DFT results

[DFT (PBEsol)] CuRh2Al intermetallic (Fm-3m) (remark: without LO-TO splitting): top zone-centre optical mode = 310 cm^-1
[DFT (r2SCAN)] LuAu2In (Fm-3m): V/N = 20 A^3/atom; vs experiment: volume 19.84 Å³/atom (diffraction)
[DFT (PBEsol)] Mo3Ag (P2/m): V/N = 16 A^3/atom
[DFT (r2SCAN)] Zn3SSe2 (I-4m2), +2.4% biaxial strain in the (001) plane: E(ε) − E(0) = 6.094 meV/atom, avg. in-plane stress (+ = tension) = 1.884 GPa
[hybrid DFT (HSE06)] Ga2SnTe4 (C2/m), on the lattice of Ga2GeTe4: theoretical band gap = 0.0 eV
[SevenNet-l3i5 (machine-learned potential)] YCuTl5 intermetallic (P4/mmm): formation energy from the elements = 0.0 eV atom⁻¹
[rSCAN] AlGa3Te6 (P1): conduction-band effective mass = 0.23 m_0
[DFT (PBEsol)] HfZr4 intermetallic (I4/m): min. optical phonon freq. at Γ (imag. as negative) = 94.86 cm^-1, phonon-limited basal-plane resistivity at 300 K = 39.14 μΩ-cm, phonon contribution to the c-axis resistivity at 300 K = 38.56 μΩ-cm, e-ph coupling constant = 1.206, mean free path of electrons at 300 K = 1.823 nm
[DFT (r2SCAN)] titanium tantalum oxide (TiTaO4) (I4_1md): V/N = 11 A^3/atom
[PET-OMAD-S (machine-learned potential)] magnesium cadmium selenide (MgCd2Se3) (P-3m1): V/N = 22 A^3/atom
[RS-DDH] calcium zirconium oxide (Ca6ZrO8) (Fm-3m): theoretical band gap = 6.9 eV
[DD-r2SCANH] CuPbAsO4 (P-1), -1.5% biaxial strain in the (001) plane: theoretical lowest direct bandgap = 4.240 eV